According to PET-OMat-S (machine-learned potential), tetragonal KMnSe₂ (space group #119) has a mean atomic volume of 27 Å³/atom.

At the B3LYP+SOC level, tetragonal CsAgC₂ (space group #123) shows a mean atomic volume of 33 Å³/atom.

According to N12, tetragonal HgZnTe₂ (space group #122) (at a pressure of 4.5 GPa) has a mean atomic volume of 29 Å³/atom.

At the LDA level, α-N (space group Pa-3) (at 1 GPa) shows a mean atomic volume of 16 Å³/atom.

At the PBEsol level, monoclinic Y₃Hf₂ZrP₆ (space group #12) shows a mean atomic volume of 20 Å³/atom.

According to rVV10, monoclinic AlIn₂GaTe₂SeS (space group #8) has a mean atomic volume of 31 Å³/atom.

At the vdW-DF-cx level, Ag3BiTe4 (space group I-42m) shows a mean atomic volume of 34 Å³/atom.

At the HSE06 level, orthorhombic Pt₃S (space group #63) shows a mean atomic volume of 16 Å³/atom.

At the PBEsol level, hexagonal CsIrS₂ (space group #194) shows a mean atomic volume of 21 Å³/atom.

At the r²SCAN+rVV10 level, rhombohedral CaY₂GeO₆ (space group #148) shows a mean atomic volume of 12 Å³/atom.

According to EAM (force field), tetragonal Ti₂CuAl₂ (space group #107) has a mean atomic volume of 16 Å³/atom.

At the WC level, monoclinic Mg₂Zn₂SnGeO₈ (space group #12) shows a mean atomic volume of 11 Å³/atom.

At the r2SCAN level, cubic Ti₃SnH (space group #221) shows a mean atomic volume of 14 Å³/atom.

According to r2SCAN, orthorhombic SrYAgSe₃ (space group #63) has a mean atomic volume of 26 Å³/atom.

According to MACE-MPA-0 (machine-learned potential), yavapaiite-type SrGeP₂O₈ (space group #12) has a mean atomic volume of 13 Å³/atom. In the lab, SrGeP2O8 (C2/c) shows a volume of 12.17 Å³/atom (293 K, diffraction).

At the PET-MAD-S 1.6 (machine-learned potential) level, trigonal CsCdTlCl₆ (space group #149) shows a mean atomic volume of 35 Å³/atom.